First-principles data

Compound & Space group & System & Functional & Result & experimental value \\
\hline
BaSnO$_{3}$ (barium tin oxide) & Imma & point defect Sr$_{Ba}$, 1 of 6 replaced & r²SCAN & calculated widest band gap in the vicinity of the Fermi level 1.712 eV; calculated highest occupied to lowest unoccupied eigenvalue gap 1.712 eV & undoped BaSnO3 (perovskite, Pm-3m): band gap = 3.1 eV \\
GdFeO3-type TiYO$_{3}$ & - & - & r2SCANh & calculated widest band gap in the vicinity of the Fermi level 3.054 eV; calculated highest occupied to lowest unoccupied eigenvalue gap 1.412 eV; largest local magnetic moment (spin contribution) 0.730 μB & band gap = 1.0 eV (Mott gap, approximate), ordered moment = 0.753 μB (for Ti, the component along the 7.6 Å axis, at 2 K, by neutron diffraction, on a powder) \\
Cs2LiIrBr6 & P-3m1 & - & DD-RSH-CAM & calculated widest band gap in the vicinity of the Fermi level 5.245 eV; calculated highest occupied to lowest unoccupied eigenvalue gap 5.245 eV & - \\
SnGe$_{2}$Si$_{3}$N$_{8}$ & Imm2 & - & HSE & calculated widest band gap in the vicinity of the Fermi level 3.553 eV; calculated highest occupied to lowest unoccupied eigenvalue gap 3.553 eV & - \\
CdTe (cadmium telluride) & Pmmn & point defect Mg$_{Cd}$ (site 2 of 2), 1 of 12 replaced & PBEsol0 & calculated widest band gap in the vicinity of the Fermi level 2.163 eV; calculated highest occupied to lowest unoccupied eigenvalue gap 2.163 eV & undoped CdTe (F-43m): band gap = 1.51 eV (single crystal, 300 K, optical absorption) \\
BaGaTaO5 & C2/c & - & rMGGAC & calculated widest band gap in the vicinity of the Fermi level 4.244 eV; calculated highest occupied to lowest unoccupied eigenvalue gap 4.244 eV & - \\
ZrBaAs$_{2}$O$_{8}$ & C2/m & - & HSE & calculated widest band gap in the vicinity of the Fermi level 5.748 eV; calculated highest occupied to lowest unoccupied eigenvalue gap 5.748 eV & - \\
chalcopyrite GaAgSe$_{2}$ & - & - & revPBE0 & calculated widest band gap in the vicinity of the Fermi level 2.074 eV; calculated highest occupied to lowest unoccupied eigenvalue gap 2.074 eV & band gap = 1.83 eV \\